Rb2CdHfSe4 (space group P-6m2), +1.5% biaxial strain in the (0001) plane by rev-vdW-DF2 => volume per atom 34.9 Å3/atom
tetragonal TaSbO5 (space group I4mm, no. 107), under 12 GPa by PBE => volume per atom 17.2 Å3/atom
cubic perovskite SrTiO3 by WC => volume per atom 11.8 Å3/atom [observed: volume = 11.85 Å³/atom (diffraction)]
hexagonal In7Sb (space group P-6m2, no. 187) by PBE => volume per atom 28.0 Å3/atom
AlB2-type NbB2, (0001) plane strained biaxially by -1.2% by optB88-vdW => volume per atom 9.3 Å3/atom
hexagonal TaW2N3 (space group P-6m2, no. 187), (0001) plane strained biaxially by +2% by PET-OMAD-S (machine-learned potential) => volume per atom 10.5 Å3/atom
rocksalt LaSe by r²SCAN => volume per atom 28.4 Å3/atom [observed: volume = 27.65 Å³/atom (diffraction)]
trigonal In5GaP6 (space group P3m1, no. 156), -1.5% [0001] uniaxial strain by GFN1-xTB (tight binding) => volume per atom 25.6 Å3/atom
tetragonal BaCo2PAs (space group I4mm, no. 107) by SevenNet-0 (machine-learned potential) => volume per atom 19.1 Å3/atom
monoclinic CoPtNi2Si4 (space group Pm, no. 6), (001) plane strained biaxially by -1.2% by r²SCAN => volume per atom 12.4 Å3/atom
tetragonal V6PtPd (space group P4/mmm, no. 123), (001) plane strained biaxially by +0.5% by PBE => volume per atom 13.9 Å3/atom
orthorhombic Sr3CoC7 (space group Cmcm, no. 63) by PBE => volume per atom 15.2 Å3/atom
K2PbSnCl6 (space group P4/mmm) by PBE => volume per atom 35.9 Å3/atom
rhombohedral MgZnGe2O6 (space group R3, no. 146) by SevenNet-l3i5 (machine-learned potential) => volume per atom 10.2 Å3/atom
Pt5InPb (space group P4/mmm) by r²SCAN => volume per atom 18.1 Å3/atom
Ga5AlAs6 (space group P3m1) by PBEsol => volume per atom 22.7 Å3/atom
pyrite-type RuTe2 by PET-OMat-S (machine-learned potential) => volume per atom 22.4 Å3/atom [observed: volume = 21.75 Å³/atom (diffraction)]
monoclinic CuAlCl2Br2 (space group Cm, no. 8) by LDA => volume per atom 22.0 Å3/atom
fluorite-type AuIn2, (001) plane strained biaxially by +0.5% by PBE => volume per atom 25.1 Å3/atom [observed: unstrained AuIn2 (Fm-3m): volume = 22.91 Å³/atom (diffraction)]
rhombohedral Rb4PtPdF12 (space group R-3m, no. 166), under 6 GPa by PET-MAD-S 1.6+D3(BJ) (machine-learned potential) => volume per atom 14.3 Å3/atom
CuBiCl4 (space group C2/m) by PET-OMat-S+D3(BJ) (machine-learned potential) => volume per atom 25.2 Å3/atom
cubic ZrIr4Ga (space group F-43m, no. 216) by AM05 => volume per atom 16.1 Å3/atom
In2TeSe (space group P4/mmm), at 1.5 GPa by PBEsol => volume per atom 24.3 Å3/atom
Nb2AsP (space group Imm2), -0.75% uniaxial strain along [001] by PBE => volume per atom 17.0 Å3/atom
rhombohedral GaAl3O6 (space group R3, no. 146) by r²SCAN => volume per atom 8.8 Å3/atom
orthorhombic Ta3As5 (space group Pmmm, no. 47), under 8 GPa by PBEsol => volume per atom 16.1 Å3/atom
CdAl2SnO6 (space group P-3m1), +1.5% biaxial strain in the (0001) plane by LDA => volume per atom 11.0 Å3/atom
CuPt-ordered Ga2PAs (space group R3m) by PBE => volume per atom 22.4 Å3/atom
TiN, (110) plane strained biaxially by +2% by PBE => volume per atom 9.9 Å3/atom [observed: unstrained TiN (Fm-3m): volume = 9.49 Å³/atom (diffraction)]
Ba2Ta2O7 (space group Imma), +0.75% biaxial strain in the (010) plane by PET-MAD-S 1.6 (machine-learned potential) => volume per atom 14.9 Å3/atom
rhombohedral CdSnO3 (space group R32, no. 155) by PBEsol => volume per atom 13.0 Å3/atom
CuSiSb2 (space group P4/mmm) by PET-OMAD-S (machine-learned potential) => volume per atom 19.5 Å3/atom